{"compound": "In15FeSe16", "space_group": "P3m1", "method": "LDA", "remark": "doubtful: the moment doesn't fit the electron count, so bands are partly filled on this k-mesh", "maximum spin magnetic moment on a single atom [μ_B]": 3.116}
{"compound": "Sc2V2O7", "space_group": "C2/m, No. 12", "method": "mTASK", "maximum spin magnetic moment on a single atom [μ_B]": 1.181}
{"compound": "KEuPdO3 (100) surface", "space_group": "C2/m, No. 12", "system": "film 6.3 angstroms in thickness", "method": "r2SCAN", "maximum spin magnetic moment on a single atom [μ_B]": 6.056}
{"compound": "Hf2Sn2PtSe10", "system": "As substituting for Se (site 3 of 10) in a sheet, 5% As", "method": "r2SCAN", "maximum spin magnetic moment on a single atom [μ_B]": 0.214}
{"compound": "UPb2 (100) surface", "space_group": "Cmmm, No. 65", "system": "film 9.0 angstroms in thickness", "method": "PBEsol", "remark": "doubtful: the result may have an error that comes from the set-up or the analysis", "maximum spin magnetic moment on a single atom [μ_B]": 1.005}
{"compound": "NiCO5", "space_group": "P1, No. 1", "system": "two-dimensional crystal, N = 2 layers", "method": "LDA+U", "remark": "doubtful: the run may have ended in a false, metastable or unconverged electronic or spin state", "maximum spin magnetic moment on a single atom [μ_B]": 1.521}
{"compound": "Rh2O3(II)-type alumina", "system": "vanadium-for-aluminum substitution, 1 out of 16", "method": "HSE06", "remark": "doubtful: two programs disagree under PBEsol", "maximum spin magnetic moment on a single atom [μ_B]": 1.614}
{"compound": "copper metavanadate (CuV2O6)", "space_group": "P-1, No. 2", "method": "r2SCAN", "maximum spin magnetic moment on a single atom [μ_B]": 0.646, "lab value": "ordered moment 0.7 μB (triclinic, for Cu, 0 K, powder neutron diffraction with NMR extrapolation)"}
{"compound": "MnHfF6 (10-10) surface", "space_group": "R-3, No. 148", "system": "film 8.3 angstroms in thickness", "method": "r2SCAN", "maximum spin magnetic moment on a single atom [μ_B]": 4.426}
{"compound": "PrTlMo2O8", "space_group": "P4/nnc, No. 126", "method": "LDA+U+SOC", "remark": "doubtful", "maximum spin magnetic moment on a single atom [μ_B]": 1.853}
{"compound": "Mn4SnO8", "space_group": "C2/m, No. 12", "method": "r2SCAN", "remark": "not the ground state", "maximum spin magnetic moment on a single atom [μ_B]": 3.512}
{"compound": "VAl2Cl8", "space_group": "C2/c, No. 15", "method": "LDA", "maximum spin magnetic moment on a single atom [μ_B]": 2.573}